Calculated properties

Zr2HfCN2 (10-10) surface (P-3m1), film thickness 11.2 Å by DFT-r2SCAN → electron work function 3.53 eV
NiCuAl (P3m1), (11-20) surface, 5.3 Å film by DFT-r2SCAN → electron work function 4.30 eV
CoNiGeSi (Pmn21), (010) surface, 5.3 Å film by DFT-PBEsol → electron work function 4.81 eV
TiZrSi2 (100) surface (Pmn21), film thickness 7.4 Å by r2SCAN+SOC → electron work function 3.69 eV
alpha-AgF2 (Pbca), sheet, 1 layer by DFT (LDA) → electron work function 7.57 eV
La, (0001)-oriented film, ca. 12 Å thick, outermost lanthanum exchanged for yttrium by DFT-PBEsol → electron work function 3.42 eV
Fe2PBr (P4mm), two-dimensional crystal, 1 monolayer by rev-vdW-DF2 (remark: doubtful) → electron work function 4.72 eV
alpha-Cr (111) surface, film thickness 5.7 Å by AM05 (remark: doubtful) → electron work function 3.63 eV [experiment: Cr (Im-3m): work function = 4.5 eV (approximate)]
rock-salt ScN (110) surface, film thickness 7.9 Å by DFT-PBEsol → electron work function 3.21 eV
AlRh3 (0001) surface (P63/mmc), film thickness 4.3 Å by DFT (LDA) → electron work function 4.98 eV
Al6Co2RhRu3 (100) surface (P2/m), film thickness 12.4 Å by DFT-r2SCAN → electron work function 4.81 eV
AgCuAl3 (P3m1), (11-20) surface, 8.4 Å film by PBE+D3(BJ) → electron work function 4.58 eV
TiRuSi, (001) film, about 7 Å thick (on the ordered crystal's own axes), with Pt for the outermost Si by DFT-PBE → electron work function 4.30 eV
MoW2Si6 (001) surface (C222), film thickness 19.8 Å by DFT-PBE → electron work function 4.35 eV
fluorite-type CoSi2 (110) surface, film thickness 11.4 Å by DFT-PBEsol → electron work function 4.93 eV [experiment: CoSi2 (Fm-3m): work function = 4.55 eV (polycrystal)]
NbSSe, two-dimensional crystal by DFT (LDA) (remark: doubtful) → electron work function 5.87 eV
BiInAuCo (010) surface (Pmn21), film thickness 21.3 Å by DFT-PBEsol → electron work function 4.20 eV
AlB2-type TaB2 (11-20) surface, film thickness 9.3 Å by rev-vdW-DF2 → electron work function 5.07 eV [experiment: TaB2 (P6/mmm): work function = 4.06 eV (extrapolated to 0 K from linear high-temperature dependence)]
Ta2AsP (100) surface (Imm2), film thickness 6.8 Å by DFT-PBE → electron work function 4.79 eV
CoTiZrSi2 (100) surface (I-4m2), film thickness 5.6 Å by revPBE → electron work function 3.52 eV
TaS2 (R-3m), two-dimensional crystal, 5 layers thick by PBE+D3(BJ) → electron work function 5.10 eV [experiment: TaS2 (P63/mmc): work function = 5.6 eV]
AlSrGe (11-20) surface (P-6m2), film thickness 10.7 Å by DFT-r2SCAN → electron work function 3.72 eV
AgPb, (110) film, about 13 Å thick by DFT-r2SCAN → electron work function 3.96 eV
NbP (11-20) surface (P-6m2), film thickness 8.2 Å by MS2 → electron work function 4.03 eV